DFT results

Ta2NbN3 in P-62m, +3% shear strain between [1-100] and [11-20] | WC | density of states N(E) averaged over approximately EF ± 0.2 eV: 0.129 states/eV per atom
Zn2Co3Fe3C2 in #99, ε_biax = +2% in the (001) plane | r2SCAN | density of states N(E) averaged over approximately EF ± 0.2 eV: 0.662 states/eV per atom | spin polarisation near the Fermi level: -49.18 % | highest spin moment of any atom: 2.362 Bohr magnetons
Mo3W in #10 | PBE | density of states N(E) averaged over approximately EF ± 0.2 eV: 0.569 states/eV per atom | ⟨vF⟩: 7.107 10⁵ m/s
MnTe in Fm-3m | r2SCAN (remark: not the ground state) | density of states N(E) averaged over approximately EF ± 0.2 eV: 0.183 states/eV per atom | ⟨vF⟩: 4.580 10⁵ m/s | spin polarisation near the Fermi level: 60.56 % | highest spin moment of any atom: 4.495 Bohr magnetons [experiment: MnTe (hexagonal NiAs type, P63/mmc): ordered moment = 4.8 μB (for Mn, neutron diffraction)]
TaTiSi2 in #187, ε_biax = -3.6% in the (010) plane | PBE | density of states N(E) averaged over approximately EF ± 0.2 eV: 0.576 states/eV per atom | ⟨vF⟩: 5.077 10⁵ m/s
YB6 in #221 | r2SCAN+rVV10 | density of states N(E) averaged over approximately EF ± 0.2 eV: 0.116 states/eV per atom
CuMgO2 in #187 | r2SCAN | density of states N(E) averaged over approximately EF ± 0.2 eV: 0.449 states/eV per atom | ⟨vF⟩: 2.936 10⁵ m/s
InCuO2 in #99, cell parameters taken from CuGaO2 | LDA | density of states N(E) averaged over approximately EF ± 0.2 eV: 0.315 states/eV per atom | ⟨vF⟩: 5.424 10⁵ m/s
Ni2GeSi in #26, ε_biax = +1.5% in the (001) plane | PBEsol | density of states N(E) averaged over approximately EF ± 0.2 eV: 0.287 states/eV per atom
WAs in #109, cell parameters taken from TaAs | PBE | density of states N(E) averaged over approximately EF ± 0.2 eV: 0.680 states/eV per atom | ⟨vF⟩: 3.831 10⁵ m/s
PdPtSbPb in #156 | PBE | density of states N(E) averaged over approximately EF ± 0.2 eV: 0.480 states/eV per atom | ⟨vF⟩: 7.354 10⁵ m/s
HfSi2CGe2 in #156 | PBE (remark: doubtful: the cells may differ in a second way, such as a distortion that only some of them made, so their differences needn't come from the stated change) | density of states N(E) averaged over approximately EF ± 0.2 eV: 0.411 states/eV per atom